Computed values

Sr2MnWO6 (Fm-3m, cubic), on the lattice of Sr2CuWO6 / DFT-PBEsol / DOS near EF (about ±0.2 eV) 0.312 states/eV per atom / spin polarization near EF 19.64 % / largest single-site spin moment (m_max) 3.498 μB; vs experiment: unstrained Sr2MnWO6 (P21/c): ordered moment 4.54 μB (for Mn, 2.4 K, neutron powder diffraction)
Hf3ZrN4 (Cmmm), +1.5% biaxial strain in the (001) plane / DFT-PBEsol / atomic volume 11.7 A^3/atom
InB2As3 (P-6m2, hexagonal) / PET-OMat-S (machine-learned potential) (remark: doubtful: it includes the strain energy of another functional's geometry) / ΔHf 0.39 eV/atom
FeAuNi2 (R-3m, rhombohedral) / DFT-PBEsol / DOS near EF (about ±0.2 eV) 0.905 states/eV per atom / ⟨vF⟩ 3.672 10⁵ m/s / spin polarization near EF -63.41 % / largest single-site spin moment (m_max) 2.709 μB / polarization-averaged intraband plasma energy 6.240 eV / ħω_p,ab 6.684 eV
TaMnCoAl (F-43m, cubic) / DFT (LDA) / ΔHf -0.43 eV/atom
potassium telluride (K2Te) (Fm-3m, cubic) / PET-OMat-S (machine-learned potential) / polycrystalline shear modulus in the Voigt-Reuss-Hill approximation 6.83 GPa / modulus of elasticity (Hill average) 17.41 GPa / C11 22.78 GPa / C12 7.95 GPa / C44 6.46 GPa / Voigt-Reuss-Hill Poisson ratio ν_VRH 0.275
niobium phosphide (NbP) (P6_3/mmc, hexagonal), started as wurtzite / AM05 / ΔHf -0.58 eV/atom
Al2PAs (P3m1, trigonal), +0.75% biaxial strain in the (0001) plane / HSE06@PBE / calculated band gap Eg 2.08 eV
MoVC2 (P6_3mc, hexagonal), at 6 GPa / DFT-PBE / electronic DOS g(EF) 0.764 states/eV per atom
manganese aluminate spinel (Fd-3m, cubic) / SevenNet-l3i5 (machine-learned potential) (remark: not the ground state) / atomic volume 10.2 A^3/atom
SnGe4Pb (C2, monoclinic) / SevenNet-l3i5 (machine-learned potential) / ΔHf 0.19 eV/atom
Sc2InAl2N5 (Immm, orthorhombic), +1.5% uniaxial strain along [100] / DFT-PBEsol / effective mass of electrons 0.65 mₑ
Al2Au (I4/mcm, tetragonal), +1.5% biaxial strain in the (110) plane / DFT-PBEsol / strain component in the direction normal to (110) -2.127 %
dinickel boride (Ni2B) (I4/mcm, tetragonal), +2% biaxial strain in the (110) plane / DFT-PBE / unit cell dimension a 4.989 Å / lattice constant c 4.350 Å / density 7.871 g/cc / avg. NN distance rNN 2.138 Å / minimum first-shell coordination distance d_min of B 2.124 Å / d_max from B to its first coordination shell 2.175 Å; vs experiment: unstrained Ni2B (I4/mcm): a = 4.99 Å, density 8.03 g/cm³ (X-ray)
Co5Pd (Amm2, orthorhombic), +1.5% biaxial strain in the (001) plane / DFT-PBEsol / magnetic moment per atom 1.46 Bohr magnetons per atom
Hf3NbO8 (I-42m, tetragonal), -1.5% uniaxial strain along [001], other dimensions held / DFT-PBEsol / strain energy per atom 2.546 meV/atom / applied uniaxial stress (σ > 0 for tension) -5.339 GPa
TlInSSe (R3m, rhombohedral) / SevenNet-l3i5 (machine-learned potential) / polycrystalline shear modulus in the Voigt-Reuss-Hill approximation 17.50 GPa / modulus of elasticity (Hill average) 46.20 GPa / C11 66.60 GPa / C12 33.40 GPa / C13 30.16 GPa / C33 65.32 GPa
SbVAs2F2 (P-6m2, hexagonal) / PBE+D3(BJ) / density 6.015 g/cc / avg. NN distance rNN 2.512 Å / unit cell dimension a 2.999 Å / lattice constant c 12.78 Å / mean V-site bond distance (CN = 12) 2.800 Å
SnSiO4 (Pmn21), -1% biaxial strain in the (001) plane / PBE+D3 / harmonic mean of the directional hole effective masses 1.569 mₑ
V2MnO3F3 (Pmn2_1, orthorhombic) / PBE+U / atomic volume 11.8 A^3/atom
HfZr2N3 (C2/m, monoclinic) / WC / atomic volume 11.8 A^3/atom
Sc5SbSe4Te5 (Cm, monoclinic) / MACE-MPA-0 (machine-learned potential) / ΔHf -1.23 eV/atom
Hg3AsSe4I, two-dimensional crystal / RPBE (remark: doubtful) / electron affinity χ 3.68 eV
K4SbTaO6 (P3, trigonal), -4.5% uniaxial strain along [0001] / DFT (r2SCAN) / strain energy per atom 15.94 meV/atom / applied uniaxial stress (σ > 0 for tension) -6.975 GPa
Zn2AgAl (F-43m, cubic) / SCAN / atomic volume 15.1 A^3/atom
Ta2NbCo9 (P-3m1, trigonal) / DFT (LDA) / DOS near EF (about ±0.4 eV) 1.073 states/eV per atom
FeCo3B4 (Pm), +1% uniaxial strain along [001] / DFT-PBE / d_max from B to its first coordination shell 1.828 Å / mean ε_trans -0.306 %
TaVO5 (I4mm, tetragonal) / MACE-MPA-0 (machine-learned potential) / atomic volume 17.6 A^3/atom; vs experiment: TaVO5 (Pnma): volume 16.19 Å³/atom (diffraction)
CuAu-ordered GaAlN2 (P-4m2, tetragonal), -1% biaxial strain in the (001) plane / vdW-DF / atomic volume 11.4 A^3/atom
NiCuAl2 (P4/mmm) / DFT (r2SCAN) / DOS near EF (about ±0.2 eV) 0.217 states/eV per atom / ⟨vF⟩ 9.685 10⁵ m/s
LiTl2Bi3Se6 (C2/m), +0.75% biaxial strain in the (010) plane / DFT-PBE / calculated band gap Eg 0.43 eV
Ga4Te3Se (P3m1, trigonal), +0.75% biaxial strain in the (0001) plane / HSE06@PBE / calculated Eg (direct) 0.496 eV